Simulation summary

Within PBE, tetragonal InLiSe (P4/mmm, #123) is found to have a formation energy from the elements of -0.5 eV atom⁻¹. monoclinic Ni4Si3Ge (Pm, #6) was studied in PBE, where its shortest center-to-vertex distance in the Si coordination polyhedron equals 2.280 angstrom and its longest center-to-vertex distance in the Si coordination polyhedron equals 2.750 angstrom. hexagonal PbCdTe2 (P-6m2, #187) (under 3 GPa pressure) was studied in LDA, where its V/N equals 35 Å³/atom. Within LDA, monoclinic MgGeO2 (C2/m, #12) (under 20 GPa pressure) (remark: doubtful: the k-points may have missed a band edge, or a crossing of bands) is found to have a CBM effective mass of 0.53 m0. Within PBEsol, rhombohedral Ga2Al2AsSb3 (R3m, #160) is found to have a bulk modulus K of 56 GPa. Within PET-OMat-S (machine-learned potential), a sheet of Fe2PCl (+1% uniaxial strain along a shortest lattice vector, other dimensions held) is found to have a strain energy of 0.360 meV per atom and an in-plane uniaxial stress (+ tensile, − compressive) of 0.386 N/m. Within PBEsol, tetragonal Co5Ge2Si3 (P4/mmm, #123) is found to have a DOS within ~0.2 eV of EF of 0.626 states/eV per atom, a spin polarization ratio near the Fermi energy of -25.55 % and a highest spin moment of any atom of 0.560 Bohr magnetons. monoclinic Ga6AlN7 (C2/m, #12) (biaxially strained by +1% in the (100) plane) was studied in LDA (remark: doubtful), where its directional harmonic mean hole mass ⟨1/mh*⟩⁻¹ equals 0.838 m0. W2SSe3 (Pmm2) was studied in r²SCAN+rVV10, where its energy relative to the ordered Pmn21 structure equals 0.384 meV per atom. Within rVV10, trigonal Ge2SbAlTe5 (P3m1, #156) (under 3 GPa pressure) is found to have a lattice constant a of 4.180 angstrom, a lattice parameter c of 16.64 angstrom, a theoretical density of 6.149 g/cm3, an avg. NN distance rNN of 2.903 angstrom, a shortest center-to-vertex distance in the Al coordination polyhedron of 2.800 angstrom and a longest center-to-vertex distance in the Al coordination polyhedron of 2.938 angstrom. orthorhombic Bi2TiAlO6 (Amm2, #38) was studied in PBEsol, where its V/N equals 12 Å³/atom. tetragonal Hf2Zr3CN4 (I4mm, #107) was studied in PBE, where its DOS within ~0.2 eV of EF equals 0.310 states/eV per atom. LiOsO3 (R-3c) (-1.5% biaxial strain in the (10-10) plane) was studied in PET-MAD-S 1.6 (machine-learned potential), where its V/N equals 10 Å³/atom. Sc2InGaO6 (Cm) (+1.5% uniaxial strain along [010], other dimensions held) was studied in PBE, where its computed minimum direct band gap equals 3.049 eV. tetragonal ZrMoC2 (P4/mmm, #123) (biaxially strained by +1.5% in the (001) plane) was studied in PBEsol (remark: doubtful), where its strain energy equals 10.14 meV per atom. Within PBE, trigonal Pb2SbBr (P3m1, #156) (biaxially strained by +1.5% in the (0001) plane) is found to have a strain energy of 1.673 meV per atom and an average in-plane stress (tensile positive) of 0.460 GPa. tetragonal Rb6BiAs (P4/mmm, #123) was studied in PBE (remark: doubtful), where its C44 equals 8.73 GPa, its VRH Poisson's ratio equals 0.293, its longitudinal wave velocity of the polycrystalline aggregate equals 2.059 km s⁻¹, its transverse sound velocity vt of the polycrystalline aggregate equals 1.114 km s⁻¹ and its Debye temperature derived from elastic moduli equals 104.9 K. Within PBE, MgZrO3 (R3c) is found to have a formation energy from the elements of -3.1 eV atom⁻¹. monoclinic Hf2ZrTiN4 (P2/m, #10) (biaxially strained by -2% in the (001) plane) was studied in PBEsol, where its longest center-to-vertex distance in the Hf coordination polyhedron equals 2.243 angstrom and its (001) out-of-plane strain equals 1.753 %. Within PBEsol, orthorhombic MoGe2 (Pnma, #62) is found to have a lattice constant a of 6.323 angstrom, a b-axis length of 3.435 angstrom, a lattice parameter c of 8.553 angstrom, a theoretical density of 8.624 g/cm3, an avg. NN distance rNN of 2.577 angstrom and a shortest interatomic distance involving Mo of 2.565 angstrom. As measured, it has a = 6.343, b = 3.451, c = 8.582 Å (diffraction, on the paper's own axes). As measured, MoGe2 (β, MoSi2 type, I4/mmm) has a density of 8.91 g/cm³ (calculated from X-ray cell). Si2GeO6 (C222) (-3% biaxial strain in the (100) plane) was studied in PBE, where its computed energy band gap equals 4.5 eV. monoclinic LiAlCl2Br2 (Cm, #8) was studied in PBE+D3(BJ), where its theoretical density equals 3.231 g/cm3, its avg. NN distance rNN equals 2.410 angstrom, its b-axis length equals 3.599 angstrom, its lattice parameter c equals 6.316 angstrom, its ∠(a, c) of the conventional cell equals 101.1 degrees and its average Li-site bond length (5 nearest neighbors) equals 2.572 angstrom. monoclinic Ga7AlP3As5 (Cm, #8) (under uniaxial strain of -3% in the [001] direction) was studied in PET-OMAD-S (machine-learned potential), where its V/N equals 21 Å³/atom. GaAs (biaxially strained by +0.75% in the (110) plane) was studied in GFN1-xTB (tight binding) (remark: without LO-TO splitting), where its maximum zone-center phonon frequency (no LO-TO splitting) equals 211 cm⁻¹. Experiment gives unstrained GaAs (F-43m) a highest zone-centre phonon of 269.1 cm⁻¹ (polycrystal, 295 K, micro-Raman).